formula; space group; system; functional; remark; result; observed
LaCu4Ag2; I4/mmm; -; PBEsol; -; V/N 16.1 Å³/atom; -
Ba5N2S2; C2/m; -; HSE06; -; bulk modulus 40 GPa; -
BaPtWO6; P312; -; HISS; -; calculated direct band gap 4.121 eV; -
VNbW2C2; Pm; on the lattice of TaNbW2C2; LDA; -; calculated bandgap energy 0.00 eV; -
Al2SeS; P2/m; -; r²SCAN; -; V/N 25.0 Å³/atom; -
Ba2Au4ZnGaIn2; C222; -; HSE06; -; V/N 25.1 Å³/atom; -
PbZn3Se4; P-43m; at the lattice parameters of PbZn3S4; MACE-MPA-0 (machine-learned potential); -; lowest optical-branch frequency at the BZ center (negative for an imaginary mode) -44.33 cm^-1; -
ordered HfSi0.5Ge1.5N4; C2/m; -; PBEsol; -; bulk modulus 217 GPa; -
Y5Si2O12; C2/m; -; r²SCAN; -; "unit cell dimension a 12.06 angstrom; lattice constant b 5.582 angstrom; length of lattice vector c 7.172 angstrom; crystallographic density Dx 4.985 g/cc; average nearest-neighbor distance ⟨dNN⟩ 2.011 angstrom; lattice angle β of the conventional cell 107.1 deg"; -
MgGdPtGe2; I-4m2; -; PBEsol; -; net magnetization 1.39 μ_B/atom; -
ordered In0.5Al0.25Ga0.25As0.5Sb0.5; Pm; -; r²SCAN; without LO-TO splitting; ω_max(Γ) 331 cm^-1; -
Pb2CdS3; Cmcm; -; PBEsol; -; conduction-band effective mass 0.90 m0; -
Fe7Ga; I4/mmm; +1.5% biaxial strain in the (110) plane; PBEsol; -; V/N 11.4 Å³/atom; -
YZr2N3; I4/mmm; biaxial ε∥ = -0.5%, (001) plane; MS-B86bl; -; "near-Fermi-level density of states (DOS, window half-width ≈ 0.2 eV) 0.259 states/eV per atom; elastic strain energy 1.232 meV/atom; mean biaxial stress (tension positive) -2.619 GPa"; -
Mn2CoGa; F-43m; biaxial ε∥ = +1.6%, (111) plane; r²SCAN; -; "unit cell dimension a 5.940 angstrom; crystallographic density Dx 7.562 g/cc; average nearest-neighbor distance ⟨dNN⟩ 2.521 angstrom; minimum distance from Mn to its nearest neighbors 2.512 angstrom; largest Mn–ligand distance in the first coordination shell 2.592 angstrom; εzz (z normal to the (111) plane) -0.838 %"; unstrained Mn2CoGa (F-43m): a = 5.877 Å (polycrystal, powder XRD)
In7N3As3Sb; Imm2; uniaxial [001] strain of -2.4%, laterally clamped; r²SCAN; -; calculated bandgap energy 0.00 eV; -
Nb4CSb2P; P-3m1; on the lattice of Zr4CSb2P; LAK; -; near-Fermi-level density of states (DOS, window half-width ≈ 0.2 eV) 0.516 states/eV per atom; -
BaCu2GeSe4; I222; biaxial ε∥ = +0.75%, (001) plane; r2SCAN+rVV10; -; "elastic strain energy 0.694 meV/atom; mean biaxial stress (tension positive) 0.585 GPa"; -
SrLaI5; C2/c; -; PET-OMat-S (machine-learned potential); -; V/N 40.1 Å³/atom; -
Hf2TiPt9; P-3m1; biaxial ε∥ = -0.75%, (0001) plane; r²SCAN; -; "near-Fermi-level density of states (DOS, window half-width ≈ 0.4 eV) 0.420 states/eV per atom; elastic strain energy 2.784 meV/atom; mean biaxial stress (tension positive) -3.826 GPa"; -
SrPbWMoO8; I-4; -; PBEsol; -; static dielectric constant κ 16.5; -
AgCu2AsS4; Pmn21; -; PBEsol; -; lowest optical-branch frequency at the BZ center (negative for an imaginary mode) 41.56 cm^-1; -
Hf2CuGa; Fm-3m; -; PBEsol; -; V/N 17.0 Å³/atom; -
TiP2O6F2; P-3m1; biaxial ε∥ = -0.75%, (0001) plane; r2SCAN+D3(BJ); -; calculated bandgap energy 2.85 eV; -